Calculated properties

Within r2SCAN+rVV10, NbBi2Sb (niobium bismuth antimonide) in Pccm is found to have a cell volume per atom of 26.6 Å3/atom.
ZnGa2SiAs4 in I-42m was studied in r²SCAN, where its cell volume per atom equals 22.1 Å3/atom.
Sn3O5Te in P21 was studied in r2SCAN+rVV10, where its cell volume per atom equals 16.1 Å3/atom.
Within r2SCAN+rVV10, Ac2O2Se in P63/mmc is found to have a cell volume per atom of 23.0 Å3/atom.
Within r2SCAN+U, ZnFeIn2Ga2O7N in P3m1 is found to have a cell volume per atom of 11.7 Å3/atom.
Cr2Se3 in P-31c was studied in r²SCAN, where its cell volume per atom equals 20.5 Å3/atom. Measurements on Cr2Se3 (R-3) find a volume of 19.49 Å³/atom (diffraction).
Within r²SCAN, TaB6 (tantalum boride) in P3m1 is found to have a cell volume per atom of 8.6 Å3/atom.
Cr2TiNb16VO14 in P4/mmm was studied in GGA-PBEsol, where its cell volume per atom equals 12.4 Å3/atom.
Y3WN5 (yttrium tungsten nitride) in P3121 was studied in r²SCAN, where its cell volume per atom equals 14.3 Å3/atom.
ScSb3S6 in P21/m was studied in r2SCAN+rVV10, where its cell volume per atom equals 25.0 Å3/atom.
Within r2SCAN+rVV10, Na11LiCd6Ge6S24 in P1 is found to have a cell volume per atom of 24.5 Å3/atom.
Within r2SCAN+rVV10, SnSiP2 in P212121 is found to have a cell volume per atom of 21.0 Å3/atom.
Ti4Cu8Al3Sn in Pm-3m was studied in r²SCAN, where its cell volume per atom equals 13.8 Å3/atom.
Within r²SCAN, the Ba-Ni-Ir compound Ba2Ni3Ir5 in R-3m is found to have a cell volume per atom of 17.5 Å3/atom.
Hf3Mn2GaN (hafnium manganese gallium nitride) in Fd-3m was studied in r²SCAN, where its cell volume per atom equals 15.5 Å3/atom.
Within r²SCAN, Au2HfO5 in P1 is found to have a cell volume per atom of 13.6 Å3/atom.